Computed values

* SnGe (space group P-3m1), 1 GPa: optB88-vdW volume per atom 30.2 Å^3/atom
* Ta10PdPt (space group C2/m): r²SCAN volume per atom 17.4 Å^3/atom
* HfZn3 (space group P4/mmm): GGA-PBEsol volume per atom 15.5 Å^3/atom
* MgLaCuP2 (space group P3m1), (11-20) plane strained biaxially by -1.6%: PBEsol+D3(BJ) volume per atom 19.0 Å^3/atom
* MoRh2Cu (space group I4/mmm): LDA volume per atom 13.2 Å^3/atom
* CaPt3B (space group P4mm): PET-OMAD-S (machine-learned potential) volume per atom 15.4 Å^3/atom
* LaCuO2 (space group P63/mmc): r²SCAN volume per atom 18.1 Å^3/atom [experimental value: LaCuO2 (R-3m): volume = 18.10 Å³/atom (diffraction)]
* Pd5ZnSe (space group P4/mmm): PET-OMat-S (machine-learned potential) volume per atom 16.0 Å^3/atom
* MgAg2SiS4 (space group I-4): r²SCAN volume per atom 21.7 Å^3/atom
* Bi2O2Se (space group I4/mmm), (110) plane strained biaxially by +1.5%: GGA-PBEsol volume per atom 18.6 Å^3/atom [experimental value: unstrained Bi2O2Se (I4/mmm): volume = 18.49 Å³/atom (diffraction)]
* V4NiPd (space group Cmmm), (001) plane strained biaxially by +3%: r²SCAN volume per atom 13.1 Å^3/atom
* Ga3BN4 (space group P-43m): B3LYP volume per atom 10.0 Å^3/atom
* ZrCu2Ge (space group Fm-3m): WC volume per atom 14.8 Å^3/atom
* Cs2Zn2AsSb (space group P-6m2): GAM volume per atom 37.6 Å^3/atom
* Li5PS (space group P4/mmm): GGA-PBEsol volume per atom 13.9 Å^3/atom
* Ag2CdSe4 (space group I41/a): GGA-PBEsol volume per atom 22.2 Å^3/atom
* CsCl-type RhIn (space group Pm-3m), (001) plane strained biaxially by -2%: GGA-PBEsol volume per atom 16.2 Å^3/atom [experimental value: unstrained RhIn (Pm-3m): volume = 16.32 Å³/atom (diffraction)]
* Cu2HgSiSTe2Se (space group Cm): SOGGA volume per atom 23.5 Å^3/atom
* V6Pd2CuAu (space group Amm2): vdW-DF2 volume per atom 15.2 Å^3/atom
* Ge2MnSe4 (space group R-3m): r²SCAN+rVV10 volume per atom 21.9 Å^3/atom
* Li2CdSnSe4 (space group I-42m): r²SCAN volume per atom 26.1 Å^3/atom [experimental value: Li2CdSnSe4 (Pna21): volume = 25.80 Å³/atom (293 K, diffraction)]
* In3Y2SbTe6 (space group Cm): N12-SX volume per atom 34.8 Å^3/atom
* IrPdO4 (space group Cmmm), (001) plane strained biaxially by +2.25%: SevenNet-0 (machine-learned potential) volume per atom 11.4 Å^3/atom
* HfZrIn (space group P4/nmm), (110) plane strained biaxially by -2.4%: PET-OMat-S (machine-learned potential) volume per atom 22.6 Å^3/atom